Crystal; Symmetry; Case; Theory; Remark; Calculated Eg [eV]; expt.
monoclinic Ga2InAs3; C2/m, no. 12; using the InGa2P3 cell parameters; HSE06 hybrid DFT; -; 0.6; -
orthorhombic Zr4Sn3HfP2; Fmmm, no. 69; -; HISS; -; 0.0; -
AuAg; R-3m; -; LDA (VWN); -; 0.0; -
CaLu2O4; Fd-3m; -; DD-RSH-CAM; -; 7.1; -
monoclinic CsC2O2; C2/m, no. 12; -; OFR2; -; 2.6; -
hexagonal TiSi2C3; P63mc, no. 186; +1% uniaxial deformation along [0001]; r2SCAN meta-GGA; -; 1.3; -
trigonal ZnAt2; P-3m1, no. 164; -; rev-vdW-DF2; -; 1.1; -
LaNi2Ge; R-3m; -; HSE06 hybrid DFT; -; 0.0; -
AgAlSnS4; I-4; -0.8% biaxial strain in the (001) plane; HSE06 hybrid DFT; -; 2.8; -
orthorhombic ordered Mg0.5Cd0.5Te; Pmn21, no. 31; -; HISS; -; 2.7; -
monoclinic Sn3Cd2O8; C2/m, no. 12; at 6 gigapascals; DFT-LDA; -; 1.4; -
orthorhombic SnZnCuTi; Pmmm, no. 47; -; MS-B86bl; -; 0.0; -
orthorhombic ordered Ga0.75Al0.25Sb; Pmm2, no. 25; -; SCAN0; -; 1.6; -
monoclinic GaAg3La2; Cm, no. 8; -; vdW-DF2; doubtful; 0.0; -
cubic CaNaP; F-43m, no. 216; -; MN15; -; 3.6; -
trigonal Mo2Ti3Nb4; P-3m1, no. 164; -; HSE06 hybrid DFT; -; 0.0; -
orthorhombic ordered Hf0.5Zr0.5PtGa2; Amm2, no. 38; -; DFT-LDA; -; 0.0; -
tetragonal CHN; -; at 3 gigapascals; DFT-LDA; -; 5.3; -
cubic MgSr; Pm-3m, no. 221; -; HSE06 hybrid DFT; -; 0.0; -
WSnO4; Pnna; +1.5% biaxial strain in the (100) plane; DD-RSH-CAM; doubtful: the cell may not be fully relaxed; 2.9; unstrained WSnO4 (α, orthorhombic, Pnna): band gap 1.7 eV
FeSi-type RuSi; P213, no. 198; +2.25% biaxial (001) strain at constant perpendicular cell length; HSE12s; -; 0.6; unstrained RuSi (P213): band gap 0.26 eV (electrical transport)
FeRh2Sb; I4/mmm; -; WC; -; 0.0; -
rhombohedral NbRb3SeTe3; R3m, no. 160; +1.2% equibiaxial strain in (0001); B1WC; -; 2.1; -
cubic SnCo2Nb; -; -; MS2; -; 0.0; -